DFT results

VW3Se8 (Pmm2) | GFN1-xTB (tight binding) | theoretical E_gap 0.00 eV
Y3ScO6 (R3), -0.8% uniaxial strain along [0001] | HSE06 | theoretical E_gap 6.20 eV
chalcopyrite CdGeAs2 (I-42d) | TASK | theoretical E_gap 0.52 eV [measured: band gap = 0.57 eV]
MgHf3N (Pm-3m) | r2SCAN | theoretical E_gap 0.00 eV
AlNb3 (Immm), at the lattice parameters of AlW3 | PBEsol | theoretical E_gap 0.00 eV [measured: unstrained AlNb3 (Pm-3n): band gap = 0 eV (a metal, no gap)]
InAl4N2P3 (R3m), +1% (0001) biaxial strain | evGW0@r2SCAN | theoretical E_gap 1.01 eV
C30H12O4 (P-1), under an applied pressure of 4 GPa | SCC-DFTB+LJ (tight binding) | theoretical E_gap 1.55 eV [measured: C30H12O4 (P-1): optical gap = 2.2 eV (film, UV-vis absorption onset)]
SnGe3Te4 (Pmmm) | B3PW91 | theoretical E_gap 0.48 eV